First-principles data

When orthorhombic CuInSn (Fmm2, orthorhombic) is calculated with PET-OMAD-S (machine-learned potential), the formation energy is 0.0 eV atom⁻¹. We ran GGA-PBEsol on tetragonal UMo4C4 (I4/m, tetragonal) and found that its lowest Γ-point phonon frequency excluding acoustic modes (imaginary reported as negative) is 116.0 1/cm. When monoclinic Pb4Cd4Se2Te3S3 (Pm, monoclinic) is calculated with GGA-PBEsol, the formation energy is -0.4 eV atom⁻¹. When orthorhombic NiZn2O4 (Imma, orthorhombic) (-2.25% biaxial strain in the (010) plane, other dimensions held) is calculated with SevenNet-0 (machine-learned potential), the total energy per atom referenced to zero strain is 11.15 meV/atom and the half-trace of the in-plane stress tensor (compression negative) is -7.883 GPa. When tetragonal FeCo2PtN (P4/mmm, tetragonal) (-2% biaxial strain in the (001) plane) is calculated with GGA-PBEsol, the atomic volume is 10 A^3/atom. When rhombohedral Sb3S4 (R-3m, rhombohedral) is calculated with r2SCAN+rVV10, the atomic volume is 24 A^3/atom. When cubic V6RuCo (Pm-3, cubic) (-1% uniaxial strain along [001]) is calculated with GGA-PBEsol, the density of states within about 0.2 eV of the Fermi energy is 0.879 states/eV per atom, the total energy per atom referenced to zero strain is 1.461 meV/atom and the longitudinal stress in uniaxial tension (+) or compression (−) is -3.560 GPa. We ran r²SCAN on BiNiO3 (R3c) (-1% uniaxial strain along [0001]) and found that its lattice parameter along the a axis is 5.444 Å, its c-axis length is 13.10 Å, its mass density is 9.356 g/cm3, its mean nearest-neighbour distance is 2.020 Å, its d_min(Ni–first shell) is 1.937 Å and its maximum distance from Ni to its first-shell neighbors is 1.955 Å. When trigonal Mo3VSe3Te5 (P3m1, trigonal) (at 1.5 GPa) is calculated with PBEsol+DMFT, the largest screened d-shell local moment in the paramagnetic phase is 0.717 μ_B, the highest instantaneous on-site magnetic moment of the d electrons is 1.960 μ_B and the quasi-particle mass in units of the bare band mass is 1.698. We ran r²SCAN on cubic RuNiPtGa (F-43m, cubic) (on the lattice of RuNiPtAl) and found that its magnetic moment is 0.5 μB per atom. When cubic Mn4N (Pm-3m, cubic) (+1.5% biaxial strain in the (110) plane) is calculated with r²SCAN (remark: doubtful), the local orbital moment on the most magnetic species is 0.002 μ_B, the total energy per atom referenced to zero strain is 3.721 meV/atom and the half-trace of the in-plane stress tensor (compression negative) is 3.181 GPa. We ran optB88-vdW on trigonal RuSe2 (P-3m1, trigonal) and found that its atomic volume is 20 A^3/atom. When RuSe2 (Pa-3) is measured, the volume is 17.42 Å³/atom (diffraction). We ran TASK on tetragonal Sr2PbO4 (I4/mmm, tetragonal) and found that its calculated E_g (direct) is 2.741 eV. In experiments on Sr2PbO4 (orthorhombic Pbam), the band gap is 1.75 eV (powder, 300 K, UV-Vis diffuse reflectance). When hexagonal La3CuHfSe7 (P63, hexagonal) is calculated with PET-OMat-S (machine-learned potential), the atomic volume is 27 A^3/atom. When tetragonal KRb3Li4Te4 (I4mm, tetragonal) (-1% biaxial strain in the (001) plane) is calculated with WC (remark: doubtful), the hole effective mass (harmonic mean over directions) is 0.745 m₀. When Hf2TaW6 (C2/m) is calculated with r2SCAN-L (remark: doubtful: it includes the strain energy of another functional's geometry), the formation energy is 0.0 eV atom⁻¹. When hexagonal Sc2CuGe3 (P-6m2, hexagonal) is calculated with GGA-PBEsol, the atomic volume is 17 A^3/atom. We ran GGA-PBEsol on orthorhombic PtCoAl (Pnma, orthorhombic) and found that its density of states within about 0.4 eV of the Fermi energy is 0.909 states/eV per atom, its spin polarisation of the electronic states near the Fermi level is -44.24 %, its polycrystalline shear modulus in the Voigt-Reuss-Hill approximation is 79.26 GPa, its Young's modulus (Voigt–Reuss–Hill average) is 209.2 GPa, its largest atomic spin magnetic moment is 1.024 μ_B and its total energy with respect to the C2/m structure is 38.79 meV/atom. We ran GW (G0W0@r2SCAN) on monoclinic AsS (C2/c, monoclinic) (at 1.5 GPa) and found that its calculated E_g (direct) is 2.118 eV. We ran rev-vdW-DF2 on trigonal HfZrTiSe6 (P312, trigonal) (+0.5% biaxial strain in the (0001) plane) and found that its density of states within about 0.2 eV of the Fermi energy is 0.151 states/eV per atom, its total energy per atom referenced to zero strain is 0.362 meV/atom and its half-trace of the in-plane stress tensor (compression negative) is 0.608 GPa. When PbReF6 (R-3) is calculated with GGA-PBEsol, the magnetic moment is 0.4 μB per atom. When Ti3VRu2Si4 (Amm2) is calculated with r²SCAN, the magnetic moment is 0.1 μB per atom. When monoclinic Sn5HgSe6 (C2/m, monoclinic) is calculated with MACE-MPA-0 (machine-learned potential), the atomic volume is 27 A^3/atom. When monoclinic NbSn3S5Se3 (Cm, monoclinic) is calculated with SevenNet-0 (machine-learned potential) (remark: without LO-TO splitting), the top zone-centre optical mode is 291 1/cm. When MgZrS2 (P63/mmc) is calculated with GW (G0W0@r2SCAN), the calculated E_g is 0.9 eV. When hexagonal LaCmBr3Cl3 (P-6, hexagonal) (+1.5% uniaxial strain along [11-20]) is calculated with HSE, the magnetic moment is 0.9 μB per atom. When CdSnMg2O4 (Pmm2) is calculated with r²SCAN, the formation energy is -1.8 eV atom⁻¹. We ran TM on triclinic ordered ScSi0.25Ge0.75 (P-1, triclinic) (P-1 order with 50% unlike pairs) and found that its density of states within about 0.4 eV of the Fermi energy is 0.505 states/eV per atom. When orthorhombic MnBBiO (Pmc21, orthorhombic) is calculated with r²SCAN, the density of states within about 0.4 eV of the Fermi energy is 0.293 states/eV per atom and the largest atomic spin magnetic moment is 3.871 μ_B. We ran MS0 on Tl4SiGeS10 (P1) and found that its calculated E_g (direct) is 1.504 eV. When orthorhombic GaBN2 (Aem2, orthorhombic) (on the lattice of AlBN2) is calculated with LDA, the calculated E_g is 2.5 eV. When L12 TiPd3 (Pm-3m, cubic) (+2.4% biaxial strain in the (111) plane) is calculated with HSE, the total energy per atom referenced to zero strain is 19.07 meV/atom and the half-trace of the in-plane stress tensor (compression negative) is 8.124 GPa.